Q: What does SOGGA11 give for tetragonal VLiN2 (I-42d, no. 122)?
A: The hole effective mass mh* harmonically averaged over directions is 1.311 m₀.

Task: estimate the LAK result for cubic GaCoZnSc (F-43m, no. 216).
Answer: density of states within about 0.2 eV of the Fermi energy 0.796 states/eV per atom and avg. Fermi velocity vF 3.149 10⁵ m/s

Task: estimate the PBEsol result for rhombohedral Na3TeO3F3 (R3, no. 146).
Answer: lowest Γ-point phonon frequency excluding acoustic modes (imaginary reported as negative) 123.2 cm^-1, one-third of the trace of the high-frequency dielectric tensor 2.508, orientationally averaged refractive index in the long-wavelength limit 1.584 and optical birefringence (extraordinary minus ordinary) -0.021

Task: estimate the DD-RSH-CAM result for Zr2TaNbO8F2 (P2) (+2.25% biaxial strain in the (001) plane, other dimensions held).
Answer: calculated minimum direct energy gap 6.304 eV

Task: estimate the r2SCAN+rVV10 result for tetragonal Au2Ta (I4/mmm, no. 139).
Answer: calculated VBM–CBM gap 0.00 eV

Q: What does r2SCAN+D3(BJ) give for cinnabar-type HgSe (remark: without LO-TO splitting)?
A: The highest Γ-point phonon frequency is 223 cm^-1.
When HgSe (F-43m) is measured, the highest zone-centre phonon is 133 cm⁻¹ (90 K, Raman scattering).

Q: What does r2SCAN give for tetragonal MgCaSi2N4 (I-4, no. 82)?
A: The lowest Γ-point phonon frequency excluding acoustic modes (imaginary reported as negative) is 198.8 cm^-1, the one-third of the trace of the high-frequency dielectric tensor is 4.483, the orientationally averaged refractive index in the long-wavelength limit is 2.117 and the optical birefringence (extraordinary minus ordinary) is 0.025.

Task: estimate the PBEsol result for trigonal Nb2Zr2CN (P3m1, no. 156).
Answer: lowest Γ-point phonon frequency excluding acoustic modes (imaginary reported as negative) 56.35 cm^-1

Q: What does PET-OMAD-S (machine-learned potential) give for trigonal Ca2SrP2 (P-3m1, no. 164)?
A: The V/N is 27.7 Å³ per atom.

Task: estimate the r2SCAN result for α-O (C2/m) (at 4.5 GPa).
Answer: net spin moment 1.00 Bohr magnetons per atom

Q: What does r2SCAN+rVV10 give for hexagonal MoN2 (P6_3/mmc, no. 194) (-1.2% uniaxial strain along [11-20])?
A: The V/N is 9.4 Å³ per atom.

Task: estimate the PET-OMAD-S (machine-learned potential) result for HgZn4Se4Te (Imm2) (remark: without LO-TO splitting).
Answer: highest Γ-point phonon frequency 220 cm^-1

Task: estimate the PBEsol result for LaAgOSe (P4/nmm).
Answer: lowest Γ-point phonon frequency excluding acoustic modes (imaginary reported as negative) 47.13 cm^-1

Task: estimate the LDA result for rhombohedral ordered Sn0.1875Si0.3125Ge0.5 (R3m, no. 160) (remark: doubtful: it includes the strain energy of another functional's geometry).
Answer: enthalpy of formation 0.09 eV atom⁻¹

Q: What does LDA give for orthorhombic TiSi2C3 (Imm2, no. 44)?
A: The electron effective mass m* is 0.39 m₀.

Task: estimate the PBEsol result for tetragonal YNaS2 (I4_1/amd, no. 141).
Answer: low-frequency dielectric constant 16.2

Q: What does r2SCAN give for Y2IrAuC (P4/mmm)?
A: The product of resistivity and electron mean free path along the c direction is 15.65 10⁻¹⁶ Ω m².

Q: What does MACE-MPA-0 (machine-learned potential) give for CrAu2Pd (P4/mmm)?
A: The bulk modulus B0 is 140 GPa.

Q: What does LDA give for Mg4CuGa (I422)?
A: The density of states within about 0.2 eV of the Fermi energy is 0.366 states/eV per atom.

Task: estimate the PBEsol result for tetragonal Cu4Rh (I4/mmm, no. 139).
Answer: ρλ perpendicular to the c-axis 6.261 10⁻¹⁶ Ω m², product of resistivity and electron mean free path along the c direction 10.80 10⁻¹⁶ Ω m², Hill-averaged Poisson ratio 0.353, longitudinal wave speed cL in a polycrystal 5.190 km s⁻¹, transverse wave speed cT in a polycrystalline solid 2.472 km s⁻¹ and θD from elastic constants 363.0 K

Q: What does MACE-MPA-0+D3(BJ) (machine-learned potential) give for La2Y2O4TeSe (Amm2) (+2% biaxial strain in the (001) plane)?
A: The strain energy per atom is 8.883 meV per atom and the mean in-plane stress σ∥ (positive = tensile) is 3.523 GPa.

Q: What does MACE-MPA-0 (machine-learned potential) give for Ba2ScLiO4 (P4/mmm)?
A: The c44 is 11.38 GPa and the Hill-averaged Poisson ratio is 0.325.

Q: What does WC give for trigonal V6CN2 (P-31m, no. 162)?
A: The density of states within about 0.2 eV of the Fermi energy is 0.535 states/eV per atom.

Task: estimate the HSE06 result for TaCoSi (F-43m).
Answer: Hill-averaged Poisson ratio 0.258, longitudinal wave speed cL in a polycrystal 6.245 km s⁻¹, transverse wave speed cT in a polycrystalline solid 3.565 km s⁻¹ and θD from elastic constants 484.6 K

Q: What does HSE06 give for tetragonal Nb4Ta3 (I4/mmm, no. 139) (-2.4% biaxial strain in the (001) plane)?
A: The V/N is 17.6 Å³ per atom.

Q: What does r2SCAN give for rhombohedral CuLi3Cl4 (R3m, no. 160)?
A: The hole effective mass mh* harmonically averaged over directions is 1.713 m₀.

Q: What does LDA give for orthorhombic GaLaTe2 (Pmc2_1, no. 26)?
A: The hole effective mass mh* harmonically averaged over directions is 0.306 m₀.

Q: What does PBEsol give for rhombohedral Ga3In4As7 (R3m, no. 160)?
A: The V/N is 25.8 Å³ per atom.

Q: What does r2SCAN give for tetragonal PdMo2Nb3 (P4/mmm, no. 123)?
A: The lattice parameter along the a axis is 3.244 Å, the unit-cell parameter c is 9.528 Å, the D_calc is 9.553 g cm⁻³ and the average distance from each atom to its closest neighbor is 2.759 Å.

Task: estimate the PET-OMat-S+D3(BJ) (machine-learned potential) result for Rb2TaSBr5 (I4mm).
Answer: enthalpy of formation -1.57 eV atom⁻¹

Q: What does PBEsol give for triclinic BiIn3Sb4O12 (P1, no. 1)?
A: The bulk modulus B0 is 23 GPa.

Task: estimate the r2SCAN result for orthorhombic ZnPtCa2 (Amm2, no. 38).
Answer: D_calc 5.803 g cm⁻³, average distance from each atom to its closest neighbor 2.784 Å, lattice parameter along the a axis 4.325 Å, b lattice parameter 4.210 Å, unit-cell parameter c 10.71 Å and average distance from the Ca site to its 7 nearest neighbors 3.114 Å